DFT results

Q: What does DFT-PBE give for Ta2NbC3 (C2/m) (C2/m order)?
A: The volume is 11.2 Å³ per atom.

Q: What does DFT-PBE give for WMoO6 (Cmm2) (-1.5% uniaxial strain along [001])?
A: The volume is 14.4 Å³ per atom.

Task: estimate the rev-vdW-DF2 result for Ba2CdOsO6 (Fm-3m).
Answer: volume 14.6 Å³ per atom

Q: What does PET-MAD-S 1.6 (machine-learned potential) give for Sn3C2Ge (P3m1) (-3.6% (0001) biaxial strain)?
A: The volume is 18.7 Å³ per atom.

Q: What does PET-MAD-S 1.6 (machine-learned potential) give for Cu3Ge (Pm-3m)?
A: The volume is 12.4 Å³ per atom.

Q: What does DFT-r2SCAN give for La2CoIn5Ga5 (I-4m2)?
A: The volume is 23.0 Å³ per atom.

Q: What does GFN1-xTB (tight binding) give for CuPt-ordered InAlP2 (R3m)?
A: The volume is 23.8 Å³ per atom.

Q: What does MACE-MPA-0 (machine-learned potential) give for rhombohedral perovskite NiLaO3?
A: The volume is 11.9 Å³ per atom.
Experiment gives it a volume of 11.25 Å³/atom (diffraction).

Task: estimate the DFT-PBE result for CoFeMn2 (P4mm) (+1.5% (110) biaxial strain).
Answer: volume 11.7 Å³ per atom

Task: estimate the DFT-PBEsol result for CrLaKO3 (C2) (+1.6% (001) biaxial strain).
Answer: volume 14.8 Å³ per atom

Task: estimate the PET-OMat-S (machine-learned potential) result for PbInGd (P63/mmc).
Answer: volume 28.5 Å³ per atom

Task: estimate the DFT-PBEsol result for ZnCu2O4 (I41/a).
Answer: volume 10.2 Å³ per atom